Calculated properties

MnCo2Pb (Fm-3m, cubic) was studied in PBEsol (remark: doubtful), where its spin polarisation near the Fermi level equals 47.83 %.
Within PBEsol, Mg2LaSmCu4 (P-6m2, hexagonal) (uniaxial strain ∥ [0001]: -1%) is found to have a spin polarisation near the Fermi level of 65.17 %, a largest spin moment on one atom of 5.503 μB, an energy relative to the unstrained cell of 0.201 meV/atom and a uniaxial stress, positive in tension of -0.351 GPa.
Pt4NiCd (P4/mmm, tetragonal) was studied in MS-B86bl (remark: doubtful), where its spin polarisation near the Fermi level equals -18.22 %.
Within r²SCAN+rVV10, Co3RuNi4Si4 (Cm) is found to have a spin polarisation near the Fermi level of -32.53 % and a largest spin moment on one atom of 1.281 μB.
Mn2Fe3Co5 (P4/mmm) was studied in PBEsol (remark: doubtful), where its spin polarisation near the Fermi level equals 24.37 %.
Within LDA, CeAuGe (P63mc) is found to have a spin polarisation near the Fermi level of 81.01 % and a largest spin moment on one atom of 0.785 μB. In experiments on it, the ordered moment is 1.05 μB (for Ce, 1.5 K, neutron powder diffraction).
Mn5Co6Si (Immm, orthorhombic) (+4.5% (001) biaxial strain) was studied in PBEsol, where its spin polarisation near the Fermi level equals 62.13 %, its largest spin moment on one atom equals 2.780 μB and its mean in-plane stress, positive in tension equals 15.78 GPa.
Within mBEEF, VHg (P2_1/m, monoclinic) (same cell size and shape as VAu) is found to have a spin polarisation near the Fermi level of -8.04 % and a largest spin moment on one atom of 0.244 μB.
Sc3CoZn2 (P4/mmm, tetragonal) was studied in PBEsol, where its spin polarisation near the Fermi level equals 2.72 %.
CoPt7 (Fm-3m) was studied in HISS, where its spin polarisation near the Fermi level equals -32.58 % and its largest spin moment on one atom equals 2.549 μB.
LaY2Co4Pb2 (C2/m) was studied in PBEsol, where its spin polarisation near the Fermi level equals -8.74 % and its largest spin moment on one atom equals 0.737 μB.
Within PBEsol, CeIr3B (Pm-3m, cubic) (-1.6% (001) biaxial strain) is found to have a spin polarisation near the Fermi level of 29.83 %, a largest spin moment on one atom of 0.128 μB, an energy relative to the unstrained cell of 10.48 meV/atom and a mean in-plane stress, positive in tension of -7.095 GPa.
V5CrFe4 (P4/mmm) was studied in TM (remark: doubtful), where its spin polarisation near the Fermi level equals 56.97 %.
Within HSE06, Eu2Zn7Al (P-4m2, tetragonal) (uniaxial strain ∥ [110]: +1%) is found to have a spin polarisation near the Fermi level of -1.88 %, a largest spin moment on one atom of 6.997 μB, an energy relative to the unstrained cell of 0.315 meV/atom and a uniaxial stress, positive in tension of 0.458 GPa.
Within PBEsol, Mn6PtPd (Fm-3m, cubic) is found to have a spin polarisation near the Fermi level of 13.11 % and a largest spin moment on one atom of 0.445 μB.
CsCl-type cobalt monosilicide (-4.5% (001) biaxial strain) was studied in r2SCAN, where its spin polarisation near the Fermi level equals -24.63 %, its largest spin moment on one atom equals 0.637 μB and its mean in-plane stress, positive in tension equals -4.894 GPa.
Co2Ga2Se5 (P-3m1) (on the lattice of Mn2Ga2Se5) was studied in LDA (remark: doubtful), where its spin polarisation near the Fermi level equals -21.19 %.
Within PBEsol, Co5Pd2Ni (R3m, rhombohedral) is found to have a spin polarisation near the Fermi level of -68.35 % and a largest spin moment on one atom of 1.815 μB.
Ta3MnFe2 (P4/mmm) was studied in r2SCAN, where its spin polarisation near the Fermi level equals 52.33 %, its shear modulus (Hill average) equals 95.67 GPa, its Young's modulus (Hill average) equals 251.0 GPa, its elastic constant C11 equals 390.2 GPa, its elastic constant C12 equals 132.5 GPa and its elastic constant C13 equals 150.6 GPa.
Within MGGAC, Rb2CuNiCl6 (P-3m1, trigonal) is found to have a spin polarisation near the Fermi level of -100 % and a largest spin moment on one atom of 1.650 μB.
Within r2SCAN, V2CrIr9 (P4/mmm, tetragonal) is found to have a spin polarisation near the Fermi level of 31.90 %, a shear modulus (Hill average) of 225.9 GPa, a Young's modulus (Hill average) of 552.6 GPa, an elastic constant C11 of 555.7 GPa, an elastic constant C12 of 219.7 GPa and an elastic constant C13 of 220.7 GPa.
Within SOGGA, Nd2Co2Al (Immm, orthorhombic) (at 20 GPa) is found to have a spin polarisation near the Fermi level of 76.54 % and a largest spin moment on one atom of 2.826 μB.
Within r²SCAN+D3(BJ), VPt3Se6Te2 (P3m1) (-2% uniaxial strain along [11-20]) is found to have a spin polarisation near the Fermi level of 44.44 %, a largest spin moment on one atom of 1.824 μB, an energy relative to the unstrained cell of -1.418 meV/atom and a uniaxial stress, positive in tension of -1.467 GPa.
Within r2SCAN, Ru3CoAgAl4 (Fmm2, orthorhombic) (+1.2% (001) biaxial strain) is found to have a spin polarisation near the Fermi level of -6.25 %, a largest spin moment on one atom of 2.112 μB, an energy relative to the unstrained cell of 2.439 meV/atom and a mean in-plane stress, positive in tension of 2.384 GPa.